Computed values

crystal; symmetry; theory; volume [Å³/atom]; observed
PtP2H2; P21/c; r²SCAN+rVV10; 13.6; -
hexagonal cesium zirconium iodide; P6₃mc; r²SCAN+rVV10; 43.1; -
cubic Li₃HS; Pm3̄m; r²SCAN+rVV10; 10.8; -
orthorhombic LiPt₂Bi₃; Fmm2; PBE; 23.1; -
Cs2SrGeO4; P21/m; r2SCAN; 20.9; -
orthorhombic YSc₂Se₃Cl₃; Pmmn; r²SCAN+rVV10; 26.1; -
tetragonal lithium calcium germanate; I4̄2m; PBEsol; 10.8; volume 10.89 Å³/atom (diffraction)
orthorhombic RbSb₃Se₅; Pnma; r²SCAN+rVV10; 30.7; RbSb3Se5 (P21/c): volume 29.61 Å³/atom (diffraction)
rhombohedral lanthanum monohydride; R3̄m; r²SCAN+rVV10; 22.4; -
triclinic BaBeAlI₇; P1; r²SCAN+rVV10; 41.8; -
rhombohedral cadmium titanate; R3c; r2SCAN; 11.3; CdTiO3 (Pna21): volume 11.03 Å³/atom (diffraction)
Bi4Ti3O12; Cc; r2SCAN; 12.9; Bi4Ti3O12 (Fmmm): volume 12.97 Å³/atom (diffraction)